First-principles data

- orthorhombic Fe<sub>5</sub>Al<sub>3</sub> [#65], under uniaxial strain of +1.5% in the [001] direction: WC calculated VBM–CBM gap 0.0 eV
- hexagonal V<sub>3</sub>ZnN<sub>2</sub> [#194]: PBEsol+DMFT calculated VBM–CBM gap 0.0 eV
- orthorhombic Y<sub>2</sub>S<sub>3</sub> (yttrium(III) sulfide) [#70]: PBE0 calculated VBM–CBM gap 3.4 eV [observed: Y2S3 (monoclinic, P21/m): band gap = 2.58 eV]
- Ga5P2AsSb2 [I-4m2]: MS1 calculated VBM–CBM gap 0.5 eV
- monoclinic SbAlCl<sub>6</sub> [#12], +1% isotropic strain within the (010) plane: GW (G₀W₀@r2SCAN) calculated VBM–CBM gap 6.1 eV
- Nb2Re2S7Te [Pm], +1% uniaxial strain along [010]: HISS calculated VBM–CBM gap 1.1 eV
- cubic Pd<sub>7</sub>Ge [#225], +1.2% isotropic strain within the (001) plane: rSCAN calculated VBM–CBM gap 0.0 eV
- tetragonal HfZrO<sub>4</sub> (HZO) [#88], +1% isotropic strain within the (001) plane: WC calculated VBM–CBM gap 4.0 eV
- rhombohedral TiSn<sub>3</sub>S<sub>8</sub> [#166]: DFT (LDA) calculated VBM–CBM gap 0.4 eV
- trigonal Na<sub>2</sub>BeSnP<sub>2</sub> [#156], lattice parameters set to Na<sub>2</sub>BeGeP<sub>2</sub> values: DFT-HSE06 calculated VBM–CBM gap 1.1 eV
- rhombohedral KLiNb<sub>2</sub>S<sub>6</sub> [#146], +3% isotropic strain within the (10-10) plane: DFT (LDA) calculated VBM–CBM gap 1.1 eV
- Y2TaN3O [Immm], on the lattice of La2TaN3O: BEEF-vdW calculated VBM–CBM gap 0.6 eV
- monoclinic HfZrTi<sub>2</sub>S<sub>4</sub>Se<sub>4</sub> [#12], at 3 GPa: DFT (LDA) calculated VBM–CBM gap 0.0 eV
- orthorhombic GaAl<sub>2</sub>N<sub>3</sub> [#44]: MS2 calculated VBM–CBM gap 3.6 eV [observed: GaAl2N3 (alloy, P63mc): band gap = 4.87 eV (film, optical transmittance and reflectance)]
- orthorhombic PuPd [#62]: DFT-r2SCAN calculated VBM–CBM gap 0.0 eV
- trigonal W<sub>2</sub>Mo<sub>2</sub>S<sub>5</sub>Te<sub>3</sub> [#156], -2.4% axial strain along [11-20] at fixed cross-section: PBE0-1/3 calculated VBM–CBM gap 1.7 eV
- rhombohedral MgCdSeTe [#160], +2% isotropic strain within the (10-10) plane: evGW0@PBEsol calculated VBM–CBM gap 1.7 eV
- orthorhombic Ag<sub>3</sub>AsS<sub>4</sub> (silver thioarsenate) [#31]: DFT-HSE06 calculated VBM–CBM gap 1.7 eV
- hexagonal Co<sub>2</sub>Sn [#194], lattice parameters set to Co<sub>2</sub>Ge values: LAK calculated VBM–CBM gap 0.0 eV
- tetragonal Hg<sub>2</sub>Mg<sub>5</sub>S<sub>7</sub> [#119]: DD-r2SCANH+SOC calculated VBM–CBM gap 2.7 eV
- tetragonal V<sub>7</sub>Ag [#139]: LDA (VWN) calculated VBM–CBM gap 0.0 eV
- monoclinic Ge<sub>2</sub>Bi<sub>2</sub>Te<sub>5</sub> [#8]: DFT (LDA) calculated VBM–CBM gap 0.2 eV
- KUCuS3 [Cmcm], +1.5% uniaxial strain along [001]: PBEsol+SOC calculated VBM–CBM gap 0.0 eV
- cubic Au<sub>2</sub>CuSn [#225], at 4 GPa: DFT-HSE06 calculated VBM–CBM gap 0.0 eV